Simulation summary

## LaBO3 (space group Cmcm)
r2SCAN results
average volume per atom: 13 Å³/atom
measured: LaBO3 (Pnma): volume = 12.52 Å³/atom (diffraction)

## rhombohedral MgBeSiO(BO3)2 (space group R3, #146)
r2SCAN results
average volume per atom: 11 Å³/atom

## NaGdTi2O6 (space group Cmcm)
HSE06, on the structure from r2SCAN results
ε∞: 5.16

## rocksalt CaO (space group Fm-3m, #225), (100) surface plane
r2SCAN results
ionization energy: 4.3 eV

## tetragonal LiLaPt2O4 (space group P42/mmc, #131)
r2SCAN results
net magnetic moment μ: 0.0 μ_B/atom

## hexagonal W2Si3As3TeS3 (space group P-6, #174)
r2SCAN+rVV10 results
mass density: 5.63 g/cm³
energy above the convex hull of competing phases: 54 meV atom⁻¹
E_coh per atom: 4.73 eV atom⁻¹

## orthorhombic LiPdCrO4 (space group Imma, #74)
r2SCAN+U results
largest local moment: 0.88 μ_B
saturation magnetisation μ_0M_s: 0.15 T
absolute value of the spin polarization at EF: 100 %
energy of the lowest non-ferromagnetic order relative to the ferromagnetic state: 24 meV per magnetic atom

## CsAgCuNbTe4 (space group Ama2)
r2SCAN results
shear elastic modulus: 6 GPa
Young's modulus (Y): 17 GPa

## cubic Nd4MgGa6Al6 (space group Im-3m, #229)
a learned potential, on a structure that the potential relaxed and DFT didn't results
mean atomic volume of the structure optimised with a machine-learned potential and not with DFT: 20.14 Å³/atom
ΔEf with both energy and relaxation from an ML potential instead of DFT: -0.514 eV atom⁻¹
ΔE_MLIP vs. competing phases (MLIP-relaxed, not DFT-relaxed): 17 meV atom⁻¹

## orthorhombic SrTaNbO4 (space group Pmc21, #26)
HSE06 results
E_f: -2.7 eV atom⁻¹

## delafossite CuCoO2 (space group R-3m, #166), gap: HSE06
Meep, on r2SCAN+U with the gap of HSE06 results
two-pitch best-focus delta of the mask: 6.6 nm
image contrast of the mask's dense lines: 96.7 %

## hexagonal W3MoSe8 (space group P-6m2, #187)
vdW-DF-cx results
mass density: 8.78 g/cm³
energy above the convex hull of competing phases: 1 meV atom⁻¹

## rhombohedral TlBiTe2 (space group R-3m, #166), (21-34) surface plane
r2SCAN+rVV10 results
E_surf: 0.4 J/m^2

## monoclinic SnGe2Te3 (space group Cm, #8)
r2SCAN's bands fitted to HSE06's (with spin-orbit coupling) results
input bandgap (HSE06+SOC): 0.55 eV

## orthorhombic CaCu2O3 (space group Pmmn, #59)
HSE06, on the structure from r2SCAN+U+rVV10, of the electrons alone, at long wavelengths results
refractive index (RI): 2.179
refractive index anisotropy (Δn): 0.599

## hexagonal Sc2Si3 (space group P6/mmm, #191)
r2SCAN results
mass density: 3.24 g/cm³
energy above the convex hull of competing phases: 125 meV atom⁻¹
E_coh per atom: 4.98 eV atom⁻¹
density of states at the Fermi energy: 0.43 per eV per atom

## orthorhombic Ni2P2O7 (space group Fdd2, #43)
r2SCAN+U results
largest local moment: 1.72 μ_B
saturation magnetisation μ_0M_s: 0.00 T
energy of the lowest non-ferromagnetic order relative to the ferromagnetic state: -1 meV per magnetic atom

## tetragonal Ni3Be2Zn (space group P4/mmm, #123), spin-orbit: if heavy
r2SCAN results
ρ(300 K) for 8 nm × 8 nm wire (r2SCAN, SOC-corrected where applicable): 12.5 μΩ-cm

## tetragonal Na2LiMg2In3 (space group P-4m2, #115), (112) surface plane
r2SCAN results
work function: 3.3 eV

## tetragonal Li3Y13O10N6 (space group P4/mmm, #123)
r2SCAN results
smallest eigenvalue of the plasma frequency tensor: 2.59 eV
Ep,mid/Ep,max of the three principal plasma energies: 1
solar absorptance of a flat surface: 47 %
visible light transmission (VLT) at 10 nm film thickness: 88 %
negative of the ratio of the real to the imaginary part of the permittivity at 633 nm: 0.23
reflectance (633 nm): 25 %

## triclinic Ba16GeO17 (space group P1, #1)
r2SCAN+rVV10 with independent particles and HSE06's gap, where absorption reaches 1 per μm results
remark: 1.04 eV above the gap
threshold energy hν for an absorption coefficient of 1 per micron: 3.49 eV

## monoclinic Cs4GaAlBi4 (space group P21/m, #11), (100) surface plane
r2SCAN results
E_surf: 0.2 J/m^2

## monoclinic Li3NiIr5Zn (space group Cm, #8), (40-1) surface plane, spin-paired calculation
PBEsol results
E_surf: 2.0 J/m^2

## monoclinic NaTaO2 (space group P21/m, #11), (10-2) surface plane
r2SCAN results
E_surf: 1.2 J/m^2